Calculated properties

According to MACE-MPA-0 (machine-learned potential), Cs2LiInCl6 (P4/mmm) (biaxially strained by -0.8% in the (001) plane) (remark: doubtful: it relaxed to a cell whose proportions differ from the given one's by over 8%) has a cell volume per atom of 32 Å^3/atom. Experiment gives unstrained Cs2LiInCl6 (R-3m) a volume of 28.02 Å³/atom (diffraction).
According to DFT (PBE), HgTe (F-43m) has a cell volume per atom of 37 Å^3/atom. When HgTe (F-43m) is measured, the volume is 33.50 Å³/atom (diffraction).
At the PBE+D3 level, ordered AgI0.5Br0.5 (Imma) shows a cell volume per atom of 26 Å^3/atom.
According to PET-OMAD-S (machine-learned potential), Hf2TaNbC4 (I4/mmm) has a cell volume per atom of 12 Å^3/atom.
At the DFT (PBEsol) level, In2GaAlAs4 (P3m1) shows a cell volume per atom of 25 Å^3/atom.
At the PET-OMAD-S (machine-learned potential) level, WGePbO6 (P2) (at a pressure of 2 GPa) shows a cell volume per atom of 17 Å^3/atom.
According to DFT-LDA, ordered CdS0.5Se0.5 (P1) has a cell volume per atom of 26 Å^3/atom.
At the DFT-LDA level, ordered AlP0.5Sb0.5 (P4/mmm) shows a cell volume per atom of 19 Å^3/atom.
At the SevenNet-0 (machine-learned potential) level, FeCoNi (I4mm) (biaxially strained by +2% in the (100) plane) shows a cell volume per atom of 11 Å^3/atom.
According to DFT-LDA, TaMnCoAl (F-43m) has a cell volume per atom of 12 Å^3/atom.
According to PBE+D3(BJ), AlB3N4 (Imm2) (at a pressure of 1.5 GPa) has a cell volume per atom of 10 Å^3/atom.
At the DFT (r2SCAN) level, HgPbSe2 (P3m1) shows a cell volume per atom of 34 Å^3/atom.
At the DFT (PBE) level, GaAl3B2As6 (Cm) (biaxially strained by -1.5% in the (001) plane) shows a cell volume per atom of 20 Å^3/atom.
According to SevenNet-0 (machine-learned potential), Ruddlesden–Popper KLaTiO4 (biaxially strained by +0.8% in the (001) plane) has a cell volume per atom of 15 Å^3/atom. Measurements on unstrained KLaTiO4 (P4/nmm) find a volume of 14.20 Å³/atom (298 K, diffraction).
According to DFT (PBEsol), hexagonal GdCl3 (ε_[0001] = +2%, uniaxial) has a cell volume per atom of 23 Å^3/atom. Experiment gives unstrained GdCl3 (P63/m) a volume of 24.09 Å³/atom (diffraction).
At the DFT (PBEsol) level, SrCu2SnSe4 (Ama2) shows a cell volume per atom of 24 Å^3/atom.
According to DFT (PBEsol), PtNiAl2 (Pmn2_1) has a cell volume per atom of 14 Å^3/atom.
According to MACE-MPA-0 (machine-learned potential), Li3Ti2SbO6 (C2/m) (remark: doubtful: it relaxed to a cell whose proportions differ from the given one's by over 8%) has a cell volume per atom of 10 Å^3/atom.
According to DFT (PBE), ErNd2Ni3Ga8 (Immm) has a cell volume per atom of 18 Å^3/atom.
At the AM05 level, matlockite-type BaFCl (P4/nmm) shows a cell volume per atom of 23 Å^3/atom. In the lab, BaFCl (P4/nmm) shows a volume of 23.25 Å³/atom (diffraction).
According to rev-vdW-DF2, Ge2SbScTe5 (P3m1) has a cell volume per atom of 29 Å^3/atom.
According to DFT (PBE), KLiTa2O6 (R32) (at a pressure of 4.5 GPa) has a cell volume per atom of 12 Å^3/atom.
At the DFT (PBE) level, HfO2 (P3121) shows a cell volume per atom of 25 Å^3/atom. In experiments on HfO2 (P21/c), the volume is 11.53 Å³/atom (diffraction).
According to MACE-MPA-0 (machine-learned potential), Cr3SnO8 (C2/m) (+2.25% biaxial strain in the (001) plane) has a cell volume per atom of 11 Å^3/atom.
According to DFT-LDA, ordered Sb2Se0.5Te2.5 (R-3m) has a cell volume per atom of 30 Å^3/atom.
At the DFT (PBE) level, CdZn (P-6m2) shows a cell volume per atom of 19 Å^3/atom.
According to vdW-DF2, rutile IrO2 has a cell volume per atom of 12 Å^3/atom. When it is measured, the volume is 10.68 Å³/atom (diffraction).
At the MACE-MPA-0 (machine-learned potential) level, L10 PdPt (P4/mmm) shows a cell volume per atom of 15 Å^3/atom.
According to PET-OMat-S (machine-learned potential), RuRhCo2Al4 (Pmm2) (ε_[010] = -0.8%, uniaxial) has a cell volume per atom of 13 Å^3/atom.
At the optB88-vdW level, B3 AlSb shows a cell volume per atom of 30 Å^3/atom. When it is measured, the volume is 28.86 Å³/atom (diffraction).
According to PBEsol+D3(BJ), Ga2Al4PAs5 (P3m1) has a cell volume per atom of 22 Å^3/atom.
At the DFT (PBE) level, In2AsSb (P-4m2) shows a cell volume per atom of 33 Å^3/atom.